Computed values

Formula	Symmetry	System	Theory	Result	experiment
GaS	No. 160	-	DFT-r2SCAN	ΔE_f -0.78 eV per atom	GaS (P63/mmc): formation enthalpy = -210 kJ/mol (298 K, thermochemical tables)
Sc2Pt	Pnma	(112) surface	DFT-r2SCAN	vacuum work function 3.52 eV	-
Nb₂Cs₃S₁₁	No. 14	-	r2SCAN+rVV10	average volume per atom 29.1 Å^3/atom	volume = 29.50 Å³/atom (diffraction)
HgCdTeSe	R3m	(10-14) surface	r2SCAN+rVV10	surface formation energy 0.35 J m-2	-
HfLa₂O₅	No. 62	-	Boltzmann equation in r2SCAN	ratio of coherence conductivity κ_c to total lattice thermal conductivity κ_L at room temperature (BTE with the r2SCAN functional) 28.74 %; κ_L anisotropy (max/min) at room temperature from the r²SCAN phonon BTE 1.58; lattice thermal conductivity along the least conductive direction at room temperature (BTE, r2SCAN) 1.41 W m⁻¹ K⁻¹; average phonon linewidth-to-frequency ratio at room temperature from the Boltzmann transport equation with r2SCAN 6.89 %; average lattice thermal conductivity at room temperature (r2SCAN) 1.79 W m⁻¹ K⁻¹	-
Cu₃Ir	No. 62	-	G₀W₀@r2SCAN	hot-electron lifetime at 2 eV (G0W0) 6.4 fs; electron IMFP at 2 eV (G0W0) 5.2 nm; electron IMFP at 5 eV (G0W0) 1.87 nm; G0W0 hole lifetime at 2 eV 6.7 fs; inelastic scattering length of holes at 2 eV in the G0W0 approximation 0.8 nm	-
BaLi₂SiS₄	No. 121	-	r2SCAN+rVV10	magnetization M 0.00 μ_B/atom	-
Cu₂AsS₄	No. 121	-	r2SCAN+rVV10	ΔE_f -0.19 eV per atom	-
HfScNaO₄	No. 26	-	DFT-r2SCAN	bulk elastic modulus 127 GPa	-
Bi5O2S5	C2/m	-	DFT-r2SCAN	current spin polarisation (positive for majority spin) 0.00 %; lowest plasma frequency ω_p along any direction 1.44 eV; free-carrier plasma frequency along the direction where it is highest 2.05 eV; ρλ 60.9 10⁻¹⁶ Ω m²; resistivity × electron MFP, best axis 48.1 10⁻¹⁶ Ω m²; ρ × λ (worst-case axis) 77.7 10⁻¹⁶ Ω m²	-
Sr3GeO	Pnma	-	HSE06 with spin-orbit coupling where it matters, over all directions	m_e* 0.26 m_e	-
Lu2MnTiO6	P21/c	-	r2SCAN+U	r2SCAN+U BTE phonon MFP at 50% thermal conductivity accumulation at room temperature 16.2 nm; four-phonon scattering fraction for heat-carrying modes at room temperature from the Boltzmann transport equation with r2SCAN+U 18.4 %	-